We ran MACE-MPA-0 (machine-learned potential) on zirconium vanadium hydride (ZrVH$_3$) (space group Cmcm, #63) (remark: doubtful: it relaxed to a cell whose proportions differ from the given one's by over 8%) and found that its G$_{Hill}$ is 45.36 GPa and its VRH Young's modulus is 122.9 GPa.
We ran GGA-PBEsol on Cd2Zn2S3Se (space group P3m1) and found that its G$_{Hill}$ is 22.07 GPa, its VRH Young's modulus is 59.39 GPa, its elastic stiffness coefficient c$_{11}$ is 90.46 GPa, its elastic stiffness coefficient c$_{12}$ is 49.13 GPa and its elastic stiffness coefficient c$_{13}$ is 44.28 GPa.
We ran GFN1-xTB (tight binding) on In$_4$NPAs$_2$ (space group I$\bar{4}$, #82) and found that its G$_{Hill}$ is 18.01 GPa, its VRH Young's modulus is 49.13 GPa, its elastic stiffness coefficient c$_{11}$ is 79.96 GPa, its elastic stiffness coefficient c$_{12}$ is 51.94 GPa, its elastic stiffness coefficient c$_{13}$ is 51.21 GPa and its elastic stiffness coefficient c$_{33}$ is 74.60 GPa.
We ran SevenNet-l3i5 (machine-learned potential) on ScLaO3 (space group R32) and found that its G$_{Hill}$ is 49.81 GPa, its VRH Young's modulus is 132.4 GPa, its elastic stiffness coefficient c$_{11}$ is 236.4 GPa, its elastic stiffness coefficient c$_{12}$ is 130.2 GPa, its elastic stiffness coefficient c$_{13}$ is 83.94 GPa and its elastic stiffness coefficient c$_{33}$ is 147.0 GPa.
When hafnium indium nitride (Hf$_3$InN$_4$) (space group Pm$\bar{3}$m, #221) is calculated with MACE-MPA-0 (machine-learned potential), the G$_{Hill}$ is 104.3 GPa, the VRH Young's modulus is 276.5 GPa, the elastic stiffness coefficient c$_{11}$ is 444.2 GPa, the elastic stiffness coefficient c$_{12}$ is 174.3 GPa, the elastic stiffness coefficient c$_{44}$ is 87.69 GPa and the Poisson's ratio (Hill) is 0.326.
When strontium titanium oxide (SrTiO$_3$) (space group Pm$\bar{3}$m, #221) (with the lattice vectors of SrNbO$_3$) is calculated with MACE-MPA-0 (machine-learned potential), the G$_{Hill}$ is 77.63 GPa, the VRH Young's modulus is 188.5 GPa, the elastic stiffness coefficient c$_{11}$ is 190.6 GPa, the elastic stiffness coefficient c$_{12}$ is 69.54 GPa, the elastic stiffness coefficient c$_{44}$ is 91.68 GPa and the Poisson's ratio (Hill) is 0.214. Experiment gives unstrained SrTiO3 (Pm-3m) a shear modulus of 115 GPa, a Young's modulus of 267 GPa and a Poisson's ratio of 0.24. Experiment gives unstrained SrTiO3 (cubic perovskite, Pm-3m) a C11 of 317.6 GPa (single crystal, 295 K) and a C12 of 104 GPa (resonant ultrasound spectroscopy). Experiment gives unstrained SrTiO3 (cubic, Pm-3m) a C44 of 121.5 GPa (single crystal, 298 K).
When chromium nickel boride (CrNiB$_8$) (space group C2/m, #12) is calculated with PET-OMat-S (machine-learned potential), the G$_{Hill}$ is 154.8 GPa, the VRH Young's modulus is 382.0 GPa, the Poisson's ratio (Hill) is 0.234, the polycrystalline longitudinal sound velocity is 10.14 km/s, the S-wave velocity of the polycrystalline material is 5.972 km/s and the Debye characteristic temperature from elastic data is 1005 K.
When Al$_3$PAs$_2$ (space group P3m1, #156) is calculated with SevenNet-l3i5 (machine-learned potential), the G$_{Hill}$ is 34.29 GPa, the VRH Young's modulus is 89.02 GPa, the elastic stiffness coefficient c$_{11}$ is 128.3 GPa, the elastic stiffness coefficient c$_{12}$ is 52.25 GPa, the elastic stiffness coefficient c$_{13}$ is 41.58 GPa and the elastic stiffness coefficient c$_{33}$ is 133.4 GPa.
When LuHgSn (space group F-43m) is calculated with SevenNet-0 (machine-learned potential), the G$_{Hill}$ is 3.71 GPa, the VRH Young's modulus is 10.93 GPa, the elastic stiffness coefficient c$_{11}$ is 67.46 GPa, the elastic stiffness coefficient c$_{12}$ is 64.40 GPa, the elastic stiffness coefficient c$_{44}$ is 6.61 GPa and the Poisson's ratio (Hill) is 0.472.
When Hg$_3$SeTe$_2$ (space group Imm2, #44) (with the lattice vectors of Cd$_3$SeTe$_2$) is calculated with PET-MAD-S 1.6 (machine-learned potential), the G$_{Hill}$ is 11.54 GPa, the VRH Young's modulus is 31.84 GPa, the Poisson's ratio (Hill) is 0.379, the polycrystalline longitudinal sound velocity is 2.748 km/s, the S-wave velocity of the polycrystalline material is 1.213 km/s and the Debye characteristic temperature from elastic data is 127.1 K.
When In$_2$GeHfO$_7$ (space group Cm, #8) is calculated with MACE-MPA-0+D3(BJ) (machine-learned potential), the G$_{Hill}$ is 38.25 GPa, the VRH Young's modulus is 102.7 GPa, the Poisson's ratio (Hill) is 0.343, the polycrystalline longitudinal sound velocity is 5.062 km/s, the S-wave velocity of the polycrystalline material is 2.475 km/s and the Debye characteristic temperature from elastic data is 340.8 K.
We ran PET-OMat-S (machine-learned potential) on ordered GaP$_{0.75}$As$_{0.25}$ (space group Cm, #8) and found that its G$_{Hill}$ is 46.01 GPa, its VRH Young's modulus is 113.7 GPa, its Poisson's ratio (Hill) is 0.235, its Vickers hardness H$_V$ from an empirical formula is 6.948 GPa, its polycrystalline longitudinal sound velocity is 5.559 km/s and its S-wave velocity of the polycrystalline material is 3.271 km/s.
We ran MACE-MPA-0 (machine-learned potential) on Ba2ZrNbO6 (space group P4/mmm) and found that its G$_{Hill}$ is 76.98 GPa, its VRH Young's modulus is 197.5 GPa, its Poisson's ratio (Hill) is 0.283, its polycrystalline longitudinal sound velocity is 6.404 km/s, its S-wave velocity of the polycrystalline material is 3.525 km/s and its Debye characteristic temperature from elastic data is 475.7 K.
We ran PET-OMat-S+D3(BJ) (machine-learned potential) on gallium aluminum indium nitride (Ga$_3$AlIn$_2$N$_6$) (space group P31m, #157) and found that its G$_{Hill}$ is 87.12 GPa, its VRH Young's modulus is 221.0 GPa, its elastic stiffness coefficient c$_{11}$ is 283.7 GPa, its elastic stiffness coefficient c$_{12}$ is 107.1 GPa, its elastic stiffness coefficient c$_{13}$ is 85.01 GPa and its elastic stiffness coefficient c$_{33}$ is 308.9 GPa.
When ordered Hg$_{0.8}$Cd$_{0.2}$Te (space group Imm2, #44) is calculated with Stillinger-Weber (force field), the G$_{Hill}$ is 15.43 GPa, the VRH Young's modulus is 41.28 GPa, the Poisson's ratio (Hill) is 0.338, the polycrystalline longitudinal sound velocity is 2.870 km/s, the S-wave velocity of the polycrystalline material is 1.421 km/s and the Debye characteristic temperature from elastic data is 147.0 K. Experimentally, Hg0.8Cd0.2Te (alloy, F-43m) has a Young's modulus of 48.1 GPa (single crystal, (111) face, Bridgman-grown).
We ran PET-MAD-S 1.6 (machine-learned potential) on GaAlTe3 (space group C2/m) and found that its G$_{Hill}$ is 21.59 GPa, its VRH Young's modulus is 56.26 GPa, its Poisson's ratio (Hill) is 0.303, its polycrystalline longitudinal sound velocity is 3.736 km/s, its S-wave velocity of the polycrystalline material is 1.986 km/s and its Debye characteristic temperature from elastic data is 214.8 K.